First-principles data

- arsenic selenide, atomically thin sheet: r2SCAN (remark: doubtful: it includes the strain energy of another functional's geometry) formation energy -0.10 eV per atom
- orthorhombic Hf3Ti3Cr2N8 [Immm, orthorhombic]: PET-OMat-S (machine-learned potential) formation energy -1.44 eV per atom
- TiNbO4 [P21/c]: PBE formation energy -2.78 eV per atom
- monoclinic lanthanum scandate [P2_1/m, monoclinic]: PBE formation energy -3.49 eV per atom
- monoclinic Sc2AlN3 [C2/c, monoclinic]: PBEsol formation energy -1.75 eV per atom
- BaSi [Cmcm]: PBE (remark: doubtful: it includes the strain energy of another functional's geometry) formation energy -0.42 eV per atom [measured: formation enthalpy -100 kJ/mol (give or take 0.03, by Knudsen effusion)]
- trigonal YGe2SbTe5 [P3m1, trigonal]: LDA (remark: doubtful: it includes the strain energy of another functional's geometry) formation energy -0.41 eV per atom
- orthorhombic TaNbP2 [Imm2, orthorhombic]: PBEsol (remark: doubtful: it includes the strain energy of another functional's geometry) formation energy -1.07 eV per atom
- monoclinic ScGaN2 [P2/m, monoclinic]: PBE (remark: doubtful: it includes the strain energy of another functional's geometry) formation energy -0.91 eV per atom
- rhombohedral molybdenum disulphide, atomically thin sheet, 1L: r2SCAN+D3(BJ) formation energy -0.98 eV per atom
- trigonal GaAl2As3 [P3m1, trigonal]: r2SCAN+D4 (remark: doubtful: it includes the strain energy of another functional's geometry) formation energy -0.56 eV per atom
- triclinic Li9Al4 [P-1, triclinic]: LDA (remark: doubtful: it includes the strain energy of another functional's geometry) formation energy -0.17 eV per atom
- hexagonal MoSeTe [P6_3mc, hexagonal], atomically thin sheet, 1L: r2SCAN+rVV10 formation energy -0.42 eV per atom
- Ta3CrTe7Se, atomically thin sheet: MACE-MPA-0 (machine-learned potential) formation energy -0.39 eV per atom
- trigonal Al6As2PSb3 [P31m, trigonal]: SCAN formation energy -0.36 eV per atom
- tetragonal CsRbFCl [P4mm, tetragonal]: SevenNet-l3i5+D3(BJ) (machine-learned potential) formation energy -2.39 eV per atom
- NaLi3Nb4N8 [R-3m]: PBEsol formation energy -1.02 eV per atom
- Hf2PbSi3N8 [C2]: PET-MAD-S 1.6 (machine-learned potential) formation energy -0.91 eV per atom
- cubic IrPt3 [Pm-3m, cubic]: PBEsol formation energy 0.08 eV per atom
- tetragonal TaIrCo2 [P4/mmm, tetragonal]: PBEsol formation energy -0.40 eV per atom
- tetragonal La5Y3O8H8 [P-4m2, tetragonal]: LDA (remark: doubtful: it includes the strain energy of another functional's geometry) formation energy -2.48 eV per atom
- CSi3 [P3m1]: MACE-MPA-0 (machine-learned potential) formation energy 0.25 eV per atom
- monoclinic MoReS2Te2 [Cm, monoclinic]: PET-OMAD-S (machine-learned potential) (remark: doubtful: it includes the strain energy of another functional's geometry) formation energy -0.35 eV per atom
- Sn5Ge11 [Pm]: r2SCAN+rVV10 formation energy 0.08 eV per atom
- orthorhombic SiGe [Amm2, orthorhombic]: r2SCAN (remark: doubtful: it includes the strain energy of another functional's geometry) formation energy 0.02 eV per atom
- rhombohedral NaNCO [R3m, rhombohedral]: PBE (remark: doubtful: it includes the strain energy of another functional's geometry) formation energy -0.96 eV per atom [measured: formation enthalpy -405 kJ/mol (298.15 K, critically evaluated thermochemical data)]
- monoclinic La2OS2 [P2_1/c, monoclinic]: MACE-MPA-0 (machine-learned potential) formation energy -2.75 eV per atom
- orthorhombic NiCuO4 [Imma, orthorhombic]: PBEsol formation energy -0.43 eV per atom
- tetragonal TaGa2Al [I-4m2, tetragonal]: PET-OMat-S (machine-learned potential) formation energy -0.24 eV per atom
- Ba3Sr [Fm-3m]: PBEsol formation energy 0.00 eV per atom
- monoclinic Ca4SnPbO8 [P2/m, monoclinic]: PBE formation energy -2.30 eV per atom
- hexagonal SbNbS4 [P-6m2, hexagonal]: vdW-DF (remark: doubtful: it includes the strain energy of another functional's geometry) formation energy -0.50 eV per atom